Computed values

[GFN1-xTB (tight binding)] titania-II (space group Pbcn, No. 60): theoretical minimum vertical band gap = 2.036 eV [measured: TiO2 (anatase, I41/amd): smallest direct gap = 3.5 eV]
[GGA-PBE] InAlO3 (space group Cm), -0.8% biaxial strain in the (010) plane: theoretical minimum vertical band gap = 2.228 eV
[r2SCAN+D3(BJ)] SnZnO2 (space group P4mm, No. 99): theoretical minimum vertical band gap = 2.060 eV
[WC] HfO2 (space group P42/nmc), +1.5% biaxial strain in the (001) plane, other dimensions held: theoretical minimum vertical band gap = 4.465 eV [measured: unstrained HfO2 (monoclinic, P21/c): smallest direct gap = 5.61 eV (powder, 300 K, diffuse reflectance)]
[r²SCAN] Ga5P3As2 (space group R3m, No. 160), -2.25% (0001) biaxial strain: theoretical minimum vertical band gap = 1.377 eV [measured: GaP0.6As0.4 (alloy, F-43m): smallest direct gap = 2.16 eV (polycrystal, 1e+17 carriers per cm³, 300 K, electroreflectance)]
[HSE06@PBE] MgZnGa4O8 (space group F-43m, No. 216): theoretical minimum vertical band gap = 4.746 eV [measured: Zn0.5Mg0.5Ga2O4 (alloy, spinel, Fd-3m): band gap = 4.75 eV (single crystal)]
[r2SCAN+D4] Mg6N2PSb (space group P4/mmm, No. 123), uniaxial strain ∥ [110]: -3.6%: theoretical minimum vertical band gap = 1.398 eV
[GGA-PBE] HfZrSnO6 (space group P3m1, No. 156), pressure: 10 GPa: theoretical minimum vertical band gap = 3.190 eV